First-principles data

| compound | symmetry | case | method | remark | result | experiment |
|---|---|---|---|---|---|---|
| SrSi6N8 | Imm2, orthorhombic | - | HSE06 hybrid DFT | - | calculated direct gap E_g^dir 4.86 eV; calculated band gap with SOC 4.45 eV | band gap = 3.6 eV (powder, diffuse reflectance edge) |
| AcMg6Zn4 (10-10) surface | P-6m2, hexagonal | - | r2SCAN meta-GGA | on the Ac side of (10−10), C next to Ac, H to Ac, Mg and Zn | E_FS(CH4 dissociation, adjacent fragments, r²SCAN) -0.27 eV | - |
| La3Fe5O12 | Ia-3d | - | r2SCAN meta-GGA | - | formation energy per atom -2.5 eV/atom | - |
| Mg2ZnP2 (10-11) surface | P3m1, trigonal | - | r2SCAN+rVV10 | - | surface energy γ 0.7 J m⁻² | - |
| Zn2NiSeO6 | R3, rhombohedral | - | r2SCAN+U | - | highest magnetic moment on any atom 1.68 μB; magnetisation μ_0M 0.00 T; energetic preference for ferromagnetism over the lowest-lying alternative ordering -1 meV per magnetic atom | - |
| BaTeS3 | Pnma | Al on Te's site | the study of a defect (r2SCAN+rVV10, against HSE06's band edges) | - | ΔH_f of the defect at E_F = E_VBM + E_g/2 in its most favorable growth limit 1.09 eV; E_form (lowest-energy defect site, midgap E_F, growth conditions favouring the defect) 1.09 eV | - |
| wurtzite gallium mononitride | - | - | HSE06 with spin-orbit coupling | - | HSE06+SOC band gap 3.24 eV; spin splitting at the top of the valence band with the HSE06 hybrid functional 0.000 meV; linear spin-splitting coefficient at the valence band maximum (HSE06) 0.00 eV Å; Rashba-like share of the spin pattern at the top of the valence band (HSE06 hybrid functional) 0.00 %; HSE06 spin-splitting energy ΔE at the CBM 0.000 meV; HSE06 k-linear spin-splitting coefficient at the CBM 0.01 eV Å | band gap = 3.39 eV (2H, direct) |
| TiTa3B4 | Pmm2 | (001) surface | r2SCAN meta-GGA | - | surface energy γ 3.4 J m⁻² | - |
| Pd4SiSb | Pnma, orthorhombic | - | r2SCAN meta-GGA | - | bulk modulus B_0 146 GPa | - |
| Ca2Sn3O8 | C2/m, monoclinic | - | r2SCAN+rVV10 | - | average volume per atom 14 Å³/atom | - |
| Ag2CuAsS4 | I-42m | - | HSE06 hybrid DFT | - | calculated direct gap E_g^dir 1.29 eV; calculated band gap with SOC 1.27 eV; D_calc 4.68 g/cc; E_hull (compound itself excluded from the hull) 37 meV per atom | - |
| CsDyS2 (10-14) surface | R-3m, rhombohedral | - | HSE06, as a correction to r2SCAN+rVV10 | 4f levels left out | ionisation potential at the HSE06 level 4.98 eV; electron affinity χ of the lowest-energy surface calculated with HSE06 1.99 eV | - |
| YCuTe2 | P2/m, monoclinic | - | r2SCAN meta-GGA | - | total magnetic moment per atom 0.0 μB per atom | - |
| Nb3W5 | R-3m | - | r2SCAN meta-GGA | - | total magnetic moment per atom 0.0 μB per atom | - |
| Pr2SiN3 | Cmce, orthorhombic | - | r2SCAN meta-GGA | 4f levels left out | calculated energy band gap 0.0 eV | - |
| alpha-WB | I41/amd | (001) surface | the study of adsorption in HSE06+D4 (starting from r2SCAN's structures) | - | energy of adsorption of CO from the D4-corrected HSE06 hybrid functional -2.088 eV | - |
| Ta3Al | Cmcm, orthorhombic | - | DFT-LDA | - | calculated energy band gap 0.0 eV | Ta3Al (phase not stated): band gap = 0 eV (metallic, no gap) |
| BaAg2Te2 (012) surface | Pnma, orthorhombic | - | r2SCAN+rVV10 | - | surface energy γ 0.6 J m⁻² | - |
| fergusonite lutetium orthoniobate | C2/c, monoclinic | - | HSE06 hybrid DFT | - | high-frequency relative permittivity 4.30; lowest Γ-point optical vibrational wavenumber 111 cm-1; highest Γ-point phonon frequency including LO–TO splitting 862 cm-1 | - |
| Ca7Ni12MoO32 | P1, triclinic | - | r2SCAN+U | - | bulk modulus B_0 137 GPa | - |
| YInTe2 | R-3m | start: HSE06 | GW (G0W0@HSE06) | - | calculated energy band gap 0.6 eV | - |
| Hg3W2O9 | P21/m | - | HSE06 hybrid DFT | - | average volume per atom 21 Å³/atom | - |
| Sc4SbTe4 | C2/m, monoclinic | - | r2SCAN+rVV10 | - | bulk modulus B_0 51 GPa | - |
| MgSi16O32 | P2/m | (001) surface | r2SCAN meta-GGA | - | surface energy γ 0.7 J m⁻² | - |
| WMoB (100) surface | Fmmm, orthorhombic | - | the study of adsorption in BEEF-vdW (on RPBE's structures) | - | BEEF-vdW error estimate for E_ads(H) 0.06 eV; BEEF-vdW ensemble standard deviation of the CO adsorption energy 0.30 eV; Bayesian error estimate (BEEF-vdW) for the difference in hydrogen and CO adsorption energies 0.28 eV | - |
| Zn16CO15 | Cm, monoclinic | - | B3LYP | - | highest magnetic moment on any atom 0.86 μB; magnetisation μ_0M 0.00 T; energetic preference for ferromagnetism over the lowest-lying alternative ordering -3 meV per magnetic atom | - |
| Ti4CO5 | C2/m | (001) surface, slab: large | r2SCAN meta-GGA | - | meta-GGA (r2SCAN) adsorption energy for *H -0.71 eV | - |
| Lu2Mn12P7 (11-20) surface | P-6, hexagonal | - | r2SCAN meta-GGA | - | surface energy γ 1.7 J m⁻² | - |
| InGaSeS (11-20) surface | P-3m1, trigonal | - | r2SCAN meta-GGA | - | r2SCAN E_ads(CH4, molecular) -0.18 eV | - |
| sodium trivanadate (NaV3O8) | P2_1/m, monoclinic | (10-3) surface | r2SCAN meta-GGA | perhaps lowered by a distortion | surface energy γ 0.5 J m⁻² | - |
| platinum sesquisulfide (Pt2S3) | C2/m, monoclinic | - | G0W0 with spin-orbit coupling | - | calculated energy band gap 0.5 eV | - |
| alpha-gallium sesquioxide | - | - | an optimally tuned hybrid (PBE-based) | - | optimally tuned α_SR 25.2 %; spread of the Wannier function used for tuning 1.19 Å² | - |